C16H14 (C2/c): theory against experiment

Volume
- calculated, r²SCAN+rVV10: 7.93 Å³/atom
- expt.: 8.54 Å³/atom (223 K, diffraction)